Computed values

[r2SCAN+rVV10] VMnIrNi [Pmmm], +1% uniaxial strain along [100] (remark: doubtful): average volume per atom = 12.7 A^3/atom
[MACE-MPA-0 (machine-learned potential)] RuCo₃Al₄ [P4/mmm]: average volume per atom = 12.1 A^3/atom
[r2SCAN] HfAuAl [Amm2] (remark: doubtful: the cells may differ in a second way, such as a distortion that only some of them made, so their differences needn't come from the stated change): b lattice parameter = 4.417 angstrom, lattice parameter c = 7.655 angstrom, mean NN distance = 2.703 angstrom
[r2SCAN] InGaSb₂P₄ [Amm2]: crystallographic density D_x = 5.274 g/cc, mean NN distance = 2.521 angstrom, a = 5.330 angstrom, b lattice parameter = 7.860 angstrom, lattice parameter c = 8.297 angstrom, average distance d_avg from Sb to the 4 nearest atoms = 2.635 angstrom
[PBEsol] LaYPtPd [F-43m]: θ_D from elastic constants = 186.2 K
[PBEsol] Ag2Cu3Al2 [C2/m], -3% uniaxial strain along [001], other dimensions held (remark: without LO-TO splitting): top zone-centre optical mode = 299 cm^-1
[PBEsol] Y₂O₂Te [I4/mmm], -0.8% biaxial strain parallel to (110): lowest q = 0 optical phonon frequency ν_opt (minus sign if imaginary) = 73.09 cm^-1, average κ_L at 300 K = 6.002 W/(m K), in-plane (⊥ c) lattice thermal conductivity at 300 K = 7.649 W/(m K), directionally averaged lattice thermal conductivity at 300 K without isotope scattering = 6.056 W/(m K)
[rigid-ion Morse (force field)] Sn3SiO8 [Immm]: shear modulus (VRH average) = 114.5 GPa, Hill Young's modulus E_H = 294.0 GPa, Poisson's ratio (Voigt–Reuss–Hill average) = 0.283, longitudinal wave speed c_L in a polycrystal = 7.688 km/s, polycrystalline transverse sound velocity = 4.227 km/s, θ_D from elastic constants = 629.7 K
[HISS] Pd₉Al₂Sn [P3̄m1]: incompressibility = 172 GPa
[HSE06] SrMgS2O8 [P-3m1], on the lattice of CaMgS2O8: mean NN distance = 1.596 angstrom, mean bond length between the Sr site and its 6 nearest neighbours = 2.581 angstrom
[r2SCAN+rVV10] Ca₄NPTe [Cmcm]: average volume per atom = 23.9 A^3/atom
[rVV10] PS [C2/c], external pressure of 1 GPa: average volume per atom = 22.1 A^3/atom; vs observed: PS (C2/c) at ambient pressure: volume 23.57 Å³/atom (diffraction)
[r2SCAN] Ta3Nb3As3Sb2P [C2], at 4 GPa: lowest q = 0 optical phonon frequency ν_opt (minus sign if imaginary) = 85.35 cm^-1
[vdW-DF2] Si7C [I-42m], at 7.5 GPa: calculated energy band gap = 0.75 eV
[PBEsol] KTaO₃ [Pm3̄m], +1.2% [110]/[001] shear strain: mean NN distance = 2.155 angstrom, minimum first-shell coordination distance d_min of O = 1.993 angstrom, longest O–X distance (X = first-shell neighbor) = 1.993 angstrom
[r2SCAN] Cs₂BaH₄ [I4/mmm]: enthalpy of formation = -0.36 eV per atom
[PBEsol] HgSbO₂I [P2₁/m]: average volume per atom = 22.7 A^3/atom
[LDA] SrP₂O₆ [P3̄1m]: orientationally averaged electronic relative permittivity ε_r,∞ = 3.162, orientationally averaged refractive index in the long-wavelength limit = 1.778, optical birefringence (extraordinary minus ordinary) = -0.048; vs observed: SrP2O6 (amorphous): refractive index 1.5591 (at 546.06 nm, melt-quenched glass)
[HSE06] YScAl2N4 [P2/m]: calculated energy band gap = 1.74 eV
[PBEsol] SrPtGeSi₂ [Fmm2]: near-Fermi-level density of states (DOS, window half-width ≈ 0.4 eV) = 0.300 states/eV per atom, highest Gamma-point phonon wavenumber of the calculated cell = 409.3 cm^-1
[HSE06] Ba₂MgSe₂Cl₂ [I4/mmm]: calculated energy band gap = 3.02 eV
[PBEsol] MoP₂ [C2/m], -1.5% biaxial strain parallel to (001): near-Fermi-level density of states (DOS, window half-width ≈ 0.2 eV) = 0.204 states/eV per atom, energy relative to the unstrained structure = 7.849 meV/atom, average in-plane stress (tensile positive) = -6.086 GPa
[PET-MAD-S 1.6 (machine-learned potential)] Rb₄SeTe [P4/mmm] (remark: without LO-TO splitting): top zone-centre optical mode = 98 cm^-1
[HSE06] CdZnHg₂STe₃ [Amm2], -2.4% equibiaxial strain in (001), other strain components zero: calculated energy band gap = 0.75 eV
[HISS] LuScIn₄S₈ [C2/m]: near-Fermi-level density of states (DOS, window half-width ≈ 0.4 eV) = 0.316 states/eV per atom
[HSE06] CsKSb₂O₄ [C2]: enthalpy of formation = -1.48 eV per atom
[rVV10] TiSnSe₄ [C2/m], +2.4% biaxial strain parallel to (100): near-Fermi-level density of states (DOS, window half-width ≈ 0.2 eV) = 0.414 states/eV per atom, energy relative to the unstrained structure = 6.930 meV/atom, average in-plane stress (tensile positive) = 1.883 GPa
[r2SCAN] Ta₃W₂Ti [P3m1]: bulk resistivity at room temperature = 24.7 μΩ-cm
[SevenNet-l3i5+D3(BJ) (machine-learned potential)] AuAsS₂ [Pm] (remark: doubtful: it relaxed to a cell whose proportions differ from the given one's by over 8%): average volume per atom = 21.3 A^3/atom
[r2SCAN] K₂NbSbO₆ [Fm3̄m]: average volume per atom = 12.6 A^3/atom
[PET-OMAD-S (machine-learned potential)] Al6N5P [P31m], -2.4% biaxial strain in the (0001) plane: energy relative to the unstrained structure = 16.61 meV/atom, average in-plane stress (tensile positive) = -9.820 GPa
[r2SCAN] 3C-SiC, +4.5% biaxial strain parallel to (111): calculated energy band gap = 1.46 eV; vs observed: unstrained SiC (3C, zincblende, F-43m): band gap 2.4 eV (298 K)